According to GGA-PBEsol, a Si dopant on a P site (Si_P) (next to 4 Ga) in Ga4Al2N3P3 (space group P2, #3) (1 in 6) has a unit-cell edge length a of 4.908 Å, a b-axis length of 5.077 Å, a unit-cell edge length c of 7.825 Å, an average distance from the impurity site to the 4 nearest atoms of 2.318 Å and a volumetric strain based on volume per atom of 0.387 %.

At the GGA-PBEsol level, a Co dopant on a Ni site (Co_Ni) (site 1 of 3) in Mg2CeNi9 (space group R-3m, #166) (1 in 36) shows a unit-cell edge length a of 4.782 Å, a unit-cell edge length c of 23.43 Å, an average distance from the impurity site to the 6 nearest atoms of 2.351 Å and a volumetric strain based on volume per atom of -0.042 %.

According to r²SCAN, TiSi3O8 (space group Pmmm, #47) has a unit-cell edge length a of 2.729 Å, a b-axis length of 6.098 Å and a unit-cell edge length c of 6.125 Å.

According to r²SCAN, a Co dopant on a Ni site (Co_Ni) in TiNiP (space group Pnma, #62) (1 in 8) has a unit-cell edge length a of 6.033 Å, a b-axis length of 3.553 Å, a unit-cell edge length c of 6.868 Å, an average distance from the impurity site to the 4 nearest atoms of 2.258 Å and a volumetric strain based on volume per atom of -0.316 %.

At the r²SCAN level, an Ag dopant on a Cu site (Ag_Cu) (site 1 of 2) in kesterite CZGeS (space group I-4, #82) (1 in 8) shows a unit-cell edge length a of 5.337 Å, a unit-cell edge length c of 10.60 Å, an average distance from the impurity site to the 4 nearest atoms of 2.471 Å and a volumetric strain based on volume per atom of 1.893 %.

At the r²SCAN level, an As dopant on a Te site (As_Te) (next to 3 Mg and 1 Zn) in MgZn2SeTe2 (space group P3m1, #156) (1 in 18) shows a unit-cell edge length a of 4.265 Å, a unit-cell edge length c of 10.59 Å, an average distance from the impurity site to the 4 nearest atoms of 2.492 Å and a volumetric strain based on volume per atom of -1.037 %.

According to r²SCAN, an O dopant on a S site (O_S) (6-fold site) in barium hafnium sulfide (space group Cmmm, #65) (1 in 18) has a unit-cell edge length a of 6.874 Å, a b-axis length of 14.39 Å, a unit-cell edge length c of 4.964 Å, an average distance from the impurity site to the 2 nearest atoms of 1.979 Å and a volumetric strain based on volume per atom of -2.456 %.

At the r²SCAN level, AuAl (space group P6_3/mcm, #193) shows a unit-cell edge length a of 7.379 Å, a unit-cell edge length c of 4.777 Å, a crystallographic density D_x of 9.904 g/cm^3, an average nearest-neighbor distance ⟨d_NN⟩ of 2.556 Å and a closest atom–atom distance of 2.556 Å. Experimentally, AuAl (monoclinic B31, P21/m) has a density of 10.7 g/cm³.

At the r²SCAN level, In6N5As (space group P3m1, #156) shows a unit-cell edge length a of 3.642 Å and a unit-cell edge length c of 18.13 Å.

According to r²SCAN, a S dopant on a P site (S_P) (site 1 of 2) in LiUFe4P4 (space group Cmmm, #65) (25% S) has a unit-cell edge length a of 5.297 Å, a b-axis length of 9.205 Å, a unit-cell edge length c of 5.305 Å, an average distance from the impurity site to the 5 nearest atoms of 2.217 Å and a volumetric strain based on volume per atom of 0.203 %.

According to r²SCAN, Bi substituting for Se (site 2 of 3) in Cd3ZnSSe3 (space group P3m1) (1 in 12) has a unit-cell edge length a of 4.190 Å, a unit-cell edge length c of 14.12 Å, an average distance from the impurity site to the 4 nearest atoms of 2.808 Å and a volumetric strain based on volume per atom of 1.478 %.

At the r²SCAN level, BaTi2AlO6 (space group Cm) shows a unit-cell edge length a of 9.143 Å, a b-axis length of 5.619 Å and a unit-cell edge length c of 5.306 Å.

According to r²SCAN, a Mn dopant on a Rh site (Mn_Rh) in CaAgRhH6 (space group F-43m, #216) (1 in 4) has a unit-cell edge length a of 6.995 Å, an average distance from the impurity site to the 6 nearest atoms of 1.629 Å and a volumetric strain based on volume per atom of -0.696 %.

At the r²SCAN level, a S dopant on an O site (S_O) (site 3 of 4) in Cu4In3GaO8 (space group P2/m, #10) (1 in 16) shows a unit-cell edge length a of 5.628 Å, a b-axis length of 3.256 Å, a unit-cell edge length c of 11.57 Å, an avg. dopant–NN distance of 2.097 Å and a volumetric strain based on volume per atom of 2.157 %.

According to r²SCAN, a Mo dopant on a Hf site (Mo_Hf) (site 2 of 3) in Hf3Ti3C2N4 (space group P3m1, #156) (1 in 12) has a unit-cell edge length a of 3.130 Å, a unit-cell edge length c of 15.26 Å, an average distance from the impurity site to the 6 nearest atoms of 2.274 Å and a volumetric strain based on volume per atom of -0.501 %.

At the r²SCAN level, an In dopant on a Ge site (In_Ge) (site 5 of 8) in Sn3Ge8Si3 (space group Cm, #8) (1 in 16) shows a unit-cell edge length a of 13.72 Å, a b-axis length of 4.091 Å, a unit-cell edge length c of 12.47 Å, an average distance from the impurity site to the 4 nearest atoms of 2.606 Å and a volumetric strain based on volume per atom of 1.441 %.

According to GGA-PBEsol, SiC (space group Cm) has a unit-cell edge length a of 10.77 Å, a b-axis length of 2.955 Å, a unit-cell edge length c of 5.531 Å, a crystallographic density D_x of 3.089 g/cm^3, an average nearest-neighbor distance ⟨d_NN⟩ of 1.783 Å and a lattice parameter β (conventional cell) of 101.6 degrees. Measurements on SiC (phase not stated) find a density of 3.21 g/cm³ (pore-free).

According to GGA-PBEsol, an Al dopant on a Ge site (Al_Ge) in Cr2CoGe (space group F-43m, #216) (1 in 8) (remark: doubtful) has a unit-cell edge length a of 5.694 Å, an average distance from the impurity site to the 8 nearest atoms of 2.474 Å and a volumetric strain based on volume per atom of 0.017 %.

At the r²SCAN level, BaAu3In3 (space group Pmmn, #59) shows a unit-cell edge length a of 4.661 Å, a b-axis length of 7.875 Å, a unit-cell edge length c of 9.259 Å, a crystallographic density D_x of 10.48 g/cm^3, an average nearest-neighbor distance ⟨d_NN⟩ of 2.893 Å and an average bond length from In to its 7 closest atoms of 2.974 Å.

At the r²SCAN level, Ti3Co4Al (space group Fmmm, #69) shows a unit-cell edge length a of 5.898 Å, a b-axis length of 5.909 Å, a unit-cell edge length c of 11.81 Å, a crystallographic density D_x of 6.558 g/cm^3, an average nearest-neighbor distance ⟨d_NN⟩ of 2.522 Å and an average bond length from Co to its 8 closest atoms of 2.557 Å.

According to r²SCAN, Ti2Pt2InBi (space group I-42d, #122) has a unit-cell edge length a of 6.258 Å, a unit-cell edge length c of 12.56 Å, a crystallographic density D_x of 10.93 g/cm^3, an average nearest-neighbor distance ⟨d_NN⟩ of 2.668 Å and a closest atom–atom distance of 2.646 Å.

At the HSE level, In7Te10 (space group R32) shows a unit-cell edge length a of 15.32 Å and a unit-cell edge length c of 19.19 Å. When it is measured, a = 14.873, c = 18.91 Å (diffraction).

At the GGA-PBEsol level, an As dopant on an O site (As_O) (6-fold site) in SrCu2O3 (space group Pmmn, #59) (1 in 24) shows a unit-cell edge length a of 3.963 Å, a b-axis length of 11.44 Å, a unit-cell edge length c of 3.604 Å, an average distance from the impurity site to the 2 nearest atoms of 2.198 Å and a volumetric strain based on volume per atom of 4.633 %.

At the r²SCAN level, Te substituting for Zn (site 2 of 3) in Zn3Mo2O9 (space group P21/m) (1 in 6) shows a unit-cell edge length a of 7.947 Å, a b-axis length of 7.148 Å, a unit-cell edge length c of 9.107 Å, an average distance from the impurity site to the 5 nearest atoms of 2.377 Å and a volumetric strain based on volume per atom of 6.773 %.